Simulation summary

compound	symmetry	system	theory	remark	result	observed
NaAgIn2Te4	I-4	Cd substituting for Ag, 1 in 4	DFT-LDA	-	calculated widest gap in the density of states around EF 0.349 eV; calculated ε(lowest unoccupied) − ε(highest occupied) 0.000 eV	-
Sc2In3GaN6	Cm	O substituting for N (site 6 of 6), 1 in 24	HSE	-	calculated widest gap in the density of states around EF 1.998 eV; calculated ε(lowest unoccupied) − ε(highest occupied) 0.000 eV	-
potassium bismuth sulfide (KBiS2)	P-3m1	neutral potassium-site vacancy (V_K), 36-atom cell	HSE	-	calculated widest gap in the density of states around EF 1.873 eV; calculated ε(lowest unoccupied) − ε(highest occupied) 0.000 eV	KBiS2 (R-3m): optical gap 1.55 eV (at room temperature, by diffuse reflectance, on a powder)
ordered Cd0.75Zn0.25S	Cc	neutral sulfur-site vacancy (V_S) (site 4 of 4), 32-atom cell	GAM	-	calculated widest gap in the density of states around EF 1.942 eV; calculated ε(lowest unoccupied) − ε(highest occupied) 1.942 eV	-
ferroelectric lithium tantalate	-	-	revM11	-	calculated widest gap in the density of states around EF 11.06 eV; calculated ε(lowest unoccupied) − ε(highest occupied) 11.06 eV	band gap 4.7 eV
Cu3PS4	Pmn21	Si substituting for S (site 2 of 3), 1 in 16	HSE	-	calculated widest gap in the density of states around EF 0.595 eV; calculated ε(lowest unoccupied) − ε(highest occupied) 0.462 eV	-
Cs3Ca3SeI8	P1	middle pair	r²SCAN	-	calculated widest gap in the density of states around EF 2.142 eV; calculated ε(lowest unoccupied) − ε(highest occupied) 2.142 eV	-
iron trigallide (FeGa3)	P4_2/mnm	-	vdW-DF3-opt2	-	calculated widest gap in the density of states around EF 0.459 eV; calculated ε(lowest unoccupied) − ε(highest occupied) 0.459 eV	-
GaAl7As8	Amm2	Cd substituting for Al (site 4 of 4), 1 in 21	r²SCAN	-	calculated widest gap in the density of states around EF 1.684 eV; calculated ε(lowest unoccupied) − ε(highest occupied) 0.000 eV	-
Pb3Zr2TiO9	Amm2	-	r2SCAN+rVV10	-	calculated widest gap in the density of states around EF 3.159 eV; calculated ε(lowest unoccupied) − ε(highest occupied) 3.159 eV	-
ordered Ba0.5Sr0.5Ga2O4	P-31m	-	HSE	-	calculated widest gap in the density of states around EF 4.587 eV; calculated ε(lowest unoccupied) − ε(highest occupied) 4.587 eV	-
In2Ga6P7As	R3m	-	GGA-PBEsol	-	calculated widest gap in the density of states around EF 0.815 eV; calculated ε(lowest unoccupied) − ε(highest occupied) 0.815 eV	-
GeGa2O4	Ama2	substitutional tin impurity at the gallium site (Sn_Ga), 1 in 12	HSE	-	calculated widest gap in the density of states around EF 1.738 eV; calculated ε(lowest unoccupied) − ε(highest occupied) 1.738 eV; net spin magnetic moment per cell 1 μB; largest atomic spin magnetic moment 0.205 μB	-
lime (calcium oxide)	-	substitutional tin impurity at the calcium site (Sn_Ca), 1 in 16	HSEsol	-	calculated widest gap in the density of states around EF 3.008 eV; calculated ε(lowest unoccupied) − ε(highest occupied) 3.008 eV	undoped CaO (Fm-3m): band gap 7.03 eV
LaGaOS2	Pbcm	-	HSE	-	calculated widest gap in the density of states around EF 3.046 eV; calculated ε(lowest unoccupied) − ε(highest occupied) 3.046 eV	band gap 3.0 eV (diffuse reflectance)
InAl5P6	C222	neutral phosphorus antisite on the aluminum site (P_Al) (site 2 of 3), 24-atom cell	GGA-PBEsol	-	calculated widest gap in the density of states around EF 0.440 eV; calculated ε(lowest unoccupied) − ε(highest occupied) 0.000 eV	-
w-boron nitride	-	-	r2SCAN+rVV10	-	calculated widest gap in the density of states around EF 5.675 eV; calculated ε(lowest unoccupied) − ε(highest occupied) 5.675 eV	BN (phase not stated): band gap 6.0 eV
ordered In0.5Al1.5BAs3	P1	substitutional zinc impurity at the boron site (site 1 of 2), 1 in every 8 substituted	HSE	-	calculated widest gap in the density of states around EF 0.856 eV; calculated ε(lowest unoccupied) − ε(highest occupied) 0.000 eV	-
GeP	-	sheet	HSE	-	calculated widest gap in the density of states around EF 2.140 eV; calculated ε(lowest unoccupied) − ε(highest occupied) 2.140 eV	-
monoclinic aluminum niobate	C2/m	substitutional lanthanum impurity at the niobium site (La_Nb), 1 in 6	r2SCAN+D3(BJ)-ATM	-	calculated widest gap in the density of states around EF 3.591 eV; calculated ε(lowest unoccupied) − ε(highest occupied) 3.591 eV	-
Sr2InSbO6	P21/c	-	HSE	-	calculated widest gap in the density of states around EF 3.627 eV; calculated ε(lowest unoccupied) − ε(highest occupied) 3.627 eV	optical gap 4.0 eV (roughly, leaving aside a weak absorption at lower energies, at room temperature, by diffuse reflectance, on a powder)
Ga3AlBAs5	Cm	Fe substituting for Ga (site 2 of 3), 1 in 15	HSE06+SOC	doubtful	calculated widest gap in the density of states around EF 1.192 eV; calculated ε(lowest unoccupied) − ε(highest occupied) 0.501 eV	-
VTaO4	C2/m	neutral tantalum-site vacancy (v_Ta), 36-atom cell	HSE12s	doubtful	calculated widest gap in the density of states around EF 1.714 eV	-
Zn3S2Te	R3m	-	MVS	-	calculated widest gap in the density of states around EF 1.525 eV; calculated ε(lowest unoccupied) − ε(highest occupied) 1.525 eV	-
ordered NbAs0.25P0.75	Pc	neutral arsenic antisite on the phosphorus site (As_P) (site 1 of 3), 32-atom cell	HSE	-	calculated widest gap in the density of states around EF 0.251 eV	-
ordered Ba0.75Ca0.25Se	Cmmm	-	GW (G₀W₀@r2SCAN)	-	calculated widest gap in the density of states around EF 2.997 eV; calculated ε(lowest unoccupied) − ε(highest occupied) 2.997 eV	-
Hg2Zn2OF6	Fd-3m	neutral O interstitial, 44-atom cell	DD-r2SCANH	-	calculated widest gap in the density of states around EF 3.604 eV; calculated ε(lowest unoccupied) − ε(highest occupied) 3.604 eV	-
MnHfF6	Fm-3m	neutral F vacancy, 32-atom cell	r2SCAN+rVV10	-	calculated widest gap in the density of states around EF 1.420 eV; calculated ε(lowest unoccupied) − ε(highest occupied) 1.300 eV	-
magnesium telluride (MgTe)	P4_2/mnm	neutral copper interstitial defect (Cu_i), 32-atom cell	HSE	-	calculated widest gap in the density of states around EF 2.242 eV; calculated ε(lowest unoccupied) − ε(highest occupied) 0.000 eV	undoped MgTe (phase not stated): band gap 3.49 eV
HfS2	-	Ti substituting for Hf in a sheet, 6.25% Ti	sX-LDA	-	calculated widest gap in the density of states around EF 1.403 eV; calculated ε(lowest unoccupied) − ε(highest occupied) 1.403 eV	-
ThTlTe2Cl	P-1	substitutional sulfur impurity at the chlorine site (S_Cl), 1 in 6	HSE	-	calculated widest gap in the density of states around EF 1.848 eV; calculated ε(lowest unoccupied) − ε(highest occupied) 0.000 eV	-
Zn3Mo2O9	P2_1/m	substitutional bismuth impurity at the zinc site (Bi_Zn) (site 2 of 3), 1 in 6	DFT-LDA	-	calculated widest gap in the density of states around EF 2.163 eV; calculated ε(lowest unoccupied) − ε(highest occupied) 0.188 eV	-